DFT results

Formula & Symmetry & observed & Method & Enthalpy of formation [eV atom⁻¹] \\
\hline
TaLi$_{2}$NaTe$_{4}$ & P$\bar{4}$2m & - & r2SCAN+rVV10 & -0.72 \\
K2CuNbSe4 & Fddd & - & DFT-r2SCAN & -1.11 \\
Cs2K3Cu7P4 & P3m1 & - & DFT-r2SCAN & -0.34 \\
CrNa$_{4}$Se$_{2}$Br$_{3}$ & P6$_{3}$/mmc & - & r2SCAN+rVV10 & -1.48 \\
pyrite-type CdSe$_{2}$ & - & - & DFT-r2SCAN & -0.47 \\
PtCeSi$_{2}$ & Cmcm & - & DFT-PBE & -0.99 \\
AlCrS3 & C2 & - & DFT-PBE & -0.77 \\
dicalcium silicide & Fm$\bar{3}$m & Ca2Si (Pnma): formation enthalpy = -168 kJ/mol (powder, 298 K, Knudsen effusion mass spectrometry and microbalance) & HSE06+D3 & -0.52 \\
ScTeBr & Pmmn & - & r2SCAN+D4 & -1.66 \\
ScHfCu2 & Fm-3m & - & DFT-r2SCAN & -0.16 \\
Tl2NiTe2 & Pbam & - & r2SCAN+rVV10 & -0.26 \\
BiKCs$_{2}$F$_{6}$ & I4/m & - & r2SCAN+rVV10 & -2.90 \\
SbSiI$_{6}$Cl & P$\bar{3}$ & - & r2SCAN+rVV10 & -0.50 \\
GaPtTh & P$\bar{6}$2m & - & DFT-r2SCAN & -1.14 \\
CrFeBr$_{4}$ & Pc & - & r2SCAN+U+rVV10 & -0.89 \\
Co$_{2}$CuSe$_{2}$ & I4/mmm & - & DFT-r2SCAN & -0.01 \\
CrScF$_{5}$ & P$\bar{1}$ & - & r2SCAN+U+rVV10 & -3.56 \\
Cs3Ag3Bi2 & Cmcm & - & r2SCAN+rVV10 & -0.31 \\
Cu$_{3}$Er$_{3}$Sb$_{4}$ & I$\bar{4}$3d & - & DFT-r2SCAN & -0.80 \\
Mo$_{2}$NbB$_{6}$ & P6/mmm & - & DFT-r2SCAN & -0.43 \\
Y2Hf2O7 & Cmmm & - & DFT-HSE06 & -3.52 \\
HfMg$_{4}$Cu$_{3}$O$_{12}$ & Im$\bar{3}$ & - & DFT-r2SCAN & -1.70 \\
Hf$_{2}$SiO$_{6}$ & P$\bar{1}$ & - & DFT-r2SCAN & -3.47 \\
CdFeC$_{2}$O$_{6}$ & P$\bar{1}$ & - & r2SCAN+U & -1.60 \\
InAu$_{6}$Y & P4/mmm & - & DFT-PBE & -0.39 \\
La2Au2ZnSn & Pmc21 & - & DFT-r2SCAN & -0.83 \\
manganese orthoborate & C2/m & - & r2SCAN+U & -2.33 \\
ZrVF6 & Fm-3m & - & DFT-r2SCAN & -3.67 \\
Rh$_{2}$SiTe$_{2}$ & C2/m & - & r2SCAN+rVV10 & -0.46 \\
Tl2ReF6 & Fm-3m & - & r2SCAN+rVV10 & -2.22 \\
MoTlO$_{3}$ & Fd$\bar{3}$m & - & DFT-r2SCAN & -1.72 \\
HgTl$_{2}$GeTe$_{4}$ & I$\bar{4}$2m & - & DFT-r2SCAN & -0.25 \\